When RhPtNiAl3 (P3m1) (-4.5% biaxial strain in the (0001) plane, other dimensions held) is calculated with DFT (LDA), the mean density of states in a window of roughly ±0.2 eV centred on E<sub>F</sub> is 0.474 states/eV per atom.
When hexagonal close-packed Ir is calculated with DFT-r2SCAN, the mean density of states in a window of roughly ±0.2 eV centred on E<sub>F</sub> is 1.133 states/eV per atom and the Fermi velocity averaged over the Fermi surface is 5.482 10⁵ m/s.
When iron boride (FeB) (Cmcm) (shear strain of +2.25% between the [100] and [001] directions) is calculated with r²SCAN+rVV10, the mean density of states in a window of roughly ±0.2 eV centred on E<sub>F</sub> is 0.469 states/eV per atom, the Fermi velocity averaged over the Fermi surface is 3.895 10⁵ m/s, the electron spin polarization in an energy window around E<sub>F</sub> is -48.42 %, the maximum atom-resolved spin moment is 2.029 μB, the E(ε) − E(0) is 2.736 meV atom⁻¹ and the shear stress τ is 4.846 GPa. Measurements on unstrained FeB (Pnma) find an ordered moment of 1.1 μB (for Fe, 4 K, magnetisation).
We ran optB88-vdW on LiCu3 (Pmm2) (on the lattice of PdCu3) and found that its mean density of states in a window of roughly ±0.2 eV centred on E<sub>F</sub> is 0.309 states/eV per atom.
When Sn<sub>5</sub>GeSi<sub>3</sub>C (Cm) (-4.5% biaxial strain parallel to (001), zero out-of-plane strain) is calculated with SOGGA, the mean density of states in a window of roughly ±0.2 eV centred on E<sub>F</sub> is 0.078 states/eV per atom, the E(ε) − E(0) is 54.23 meV atom⁻¹ and the mean biaxial stress (tension positive) is -8.581 GPa.
When the Pt-Ni-Al compound PtNiAl<sub>2</sub> (Cm) is calculated with TPSS, the mean density of states in a window of roughly ±0.2 eV centred on E<sub>F</sub> is 0.224 states/eV per atom and the Fermi velocity averaged over the Fermi surface is 6.651 10⁵ m/s.
We ran DFT-HSE06 on BaTlS<sub>6</sub>I (P-6m2) (remark: doubtful) and found that its mean density of states in a window of roughly ±0.2 eV centred on E<sub>F</sub> is 0.264 states/eV per atom.
When NbTiCN (R3m) is calculated with TM, the mean density of states in a window of roughly ±0.2 eV centred on E<sub>F</sub> is 0.345 states/eV per atom and the Fermi velocity averaged over the Fermi surface is 6.324 10⁵ m/s.
We ran DFT-HSE06 on magnesium gallium phosphide (MgGaP) (P4/nmm) and found that its mean density of states in a window of roughly ±0.2 eV centred on E<sub>F</sub> is 0.289 states/eV per atom, its C<sub>11</sub> is 83.36 GPa, its C<sub>12</sub> is 92.52 GPa, its C<sub>13</sub> is 20.74 GPa, its C<sub>33</sub> is 119.0 GPa and its C<sub>44</sub> is 35.94 GPa.
When hexagonal diamond Sn (P6<sub>3</sub>/mmc) is calculated with WC, the mean density of states in a window of roughly ±0.2 eV centred on E<sub>F</sub> is 0.043 states/eV per atom.
When trigonal Ge3SSeTe4 (No. 156) is calculated with DFT (LDA), the mean density of states in a window of roughly ±0.2 eV centred on E<sub>F</sub> is 0.670 states/eV per atom.
We ran DFT-HSE06 on yttrium platinum antimonide (YPt<sub>6</sub>Sb) (P4/mmm) and found that its mean density of states in a window of roughly ±0.2 eV centred on E<sub>F</sub> is 0.223 states/eV per atom.